HgO [F-43m]; optB88-vdW+U; cell volume per atom: 18.4 Å³ per atom [experiment: HgO (Imm2): volume 16.13 Å³/atom (diffraction)]
Sc2TaNbSe6 [#146], (0001) biaxial strain, ε = +3%; DFT-PBE; cell volume per atom: 23.4 Å³ per atom
FeB-type zirconium monosilicide; SevenNet-l3i5 (machine-learned potential); cell volume per atom: 17.9 Å³ per atom [experiment: volume 17.41 Å³/atom (diffraction)]
CdZn9 [#38]; DFT (r2SCAN); cell volume per atom: 15.0 Å³ per atom
Au2CdSnS4 [I-42m]; PET-OMat-S+D3(BJ) (machine-learned potential); cell volume per atom: 23.9 Å³ per atom
KH2PO3S [#8], (010) biaxial strain, ε = +0.5%; PET-MAD-S 1.6 (machine-learned potential); cell volume per atom: 14.4 Å³ per atom [experiment: unstrained KH2PO3S (Cm): volume 14.40 Å³/atom (293 K, diffraction)]
Zn2SSe [#156], (0001) biaxial strain, ε = +2%; SevenNet-0 (machine-learned potential); cell volume per atom: 22.5 Å³ per atom
rutile titanium dioxide [#136], at a pressure of 6 GPa; Buckingham (force field); cell volume per atom: 9.9 Å³ per atom [experiment: TiO2 (P42/mnm) at ambient pressure: volume 10.38 Å³/atom (diffraction)]